- monoclinic Re₂PCl₁₃ (P2₁/m): r2SCAN+rVV10 maximum local magnetic moment 1.34 μB, net magnetization 0.00 T, lowest energy among non-FM spin configurations, referenced to FM -64 meV per magnetic atom
- tetragonal silver indium telluride (AgInTe₂) (P-4m2): r²SCAN volume per atom 34.0 Å³/atom; vs measured: AgInTe2 (I-42d): volume 33.02 Å³/atom (diffraction)
- rhombohedral Ta₆ReCo₆ (R-3m): r²SCAN shear modulus G 109 GPa, Young's modulus 279 GPa
- W3O5 (Pnma): r²SCAN volume per atom 12.8 Å³/atom
- monoclinic Ag₂GeMo₂S₃ (Pm): r2SCAN+rVV10 E_form -0.41 eV/atom
- ScCo2 (Fd-3m), no spin: r²SCAN E_form -0.13 eV/atom; vs measured: ScCo2 (Fd-3m): formation enthalpy -97.5 kJ/mol (give or take 0.022, by direct synthesis calorimetry)
- (001) tetragonal Al₂SiO₅ surface (P4₂/mnm): r²SCAN E_surf 0.65 J m⁻²
- VMo3S8 (P-6m2): r²SCAN (remark: the magnetic order is undecided) maximum local magnetic moment 0.92 μB, net magnetization 0.05 T, abs((N_↑ − N_↓)/(N_↑ + N_↓)) at EF 54 %, lowest energy among non-FM spin configurations, referenced to FM 0.0 meV per magnetic atom
- orthorhombic cesium dibromoiodide (CsIBr₂) (Pnma), (210) face: r2SCAN+rVV10 E_surf 0.19 J m⁻²
- orthorhombic GaHF₄ (Imma): r2SCAN+rVV10 E_form -2.42 eV/atom
- cubic Co₃Ge (Fm-3m), j: 0.7, double counting: fixed, bands: r2scan, kelvin: 600: r2SCAN+DMFT at 600 K with J = 0.7 eV and a fixed double counting smaller of the magnetic-ion shares of the valence and conduction band edge states in DMFT, taken as 0 when no gap exists or a wide band sets it 0.00 %
- tetragonal Mn₂CuZn (P4mm): r²SCAN shear modulus G 43 GPa, Young's modulus 113 GPa
- triclinic Cs₁₀Rb₂TiPb₅Sn₃S₄ (P1): r2SCAN+rVV10 bulk elastic modulus 13 GPa
- rhombohedral Ti₃V₂Os₃ (R-3m): OFR2 net magnetization 0.00 μB/atom
- tetragonal Mn₂IrCuSb₂ (I-42d): r²SCAN maximum local magnetic moment 4.01 μB, net magnetization 0.84 T, abs((N_↑ − N_↓)/(N_↑ + N_↓)) at EF 59 %, lowest energy among non-FM spin configurations, referenced to FM 104 meV per magnetic atom
- monoclinic FeGaAlRhO₆ (Cm): r2SCAN+U bulk elastic modulus 185 GPa